GGA-PBE gives trigonal GeO6TiZr in P3m1 (using the HfZrTiO6 cell parameters) a theoretical VBM–CBM gap of 1.5 eV.

GGA-PBEsol gives tetragonal ordered Ba0.5Ca0.5NbO3 in P4/mmm ((110) biaxial strain, ε = +1.5%) a lattice parameter a of 4.036 Å, a lattice parameter c of 8.176 Å, a density of 5.729 g/cm3, an average nearest-neighbour interatomic distance of 2.176 Å, a shortest center-to-vertex distance in the Ca coordination polyhedron of 2.809 Å and a longest Ca–neighbour distance in the first coordination sphere of 2.894 Å.

r2SCAN+rVV10 predicts that trigonal ordered MgBr1.5I0.5 in P3m1 has a cell volume per atom of 28 Å^3/atom.

MACE-MPA-0 (machine-learned potential) predicts that rhombohedral CoFe in R-3m has a total energy with respect to the P21/m structure of 63.39 meV/atom.

LDA gives orthorhombic BaO6SnSrTi in Pmmm ((100) biaxial strain, ε = -1.2%) a cell volume per atom of 12 Å^3/atom.

WC gives rhombohedral ordered HTa0.5Nb0.5O3 in R-3 an electron band mass of 0.53 m_0.

Stillinger-Weber (force field) predicts that monoclinic ordered Cd0.875Hg0.125Se in Cm has a bulk modulus K of 53 GPa.

GGA-PBE predicts that orthorhombic NbSi8Ti4Zr3 in Pmm2 ((010) biaxial strain, ε = +2.4%) has a longest Ti–neighbour distance in the first coordination sphere of 3.121 Å and a strain perpendicular to the (010) plane of -2.599 %.

PET-MAD-S 1.6 (machine-learned potential) predicts that rock-salt TiN in Fm-3m (+1.5% biaxial strain in the (001) plane) has a cell volume per atom of 10 Å^3/atom. When unstrained TiN (Fm-3m) is measured, the volume is 9.49 Å³/atom (diffraction).

GW (G₀W₀@PBE) gives hexagonal S2W in P63/mmc (+3% biaxial strain parallel to (0001), zero out-of-plane strain) a theoretical VBM–CBM gap of 1.1 eV. Experiment gives unstrained S2W (P63/mmc) a band gap of 1.32 eV (indirect, bulk).

rSCAN gives hexagonal AgAuLi2Sn2 in P-6m2 ((0001) biaxial strain, ε = -1%) a theoretical VBM–CBM gap of 0.0 eV.

GGA-PBE gives rhombohedral ordered ZrSi1.5Ge1.5C in R3m a DOS within ~0.2 eV of EF of 0.607 states/eV per atom.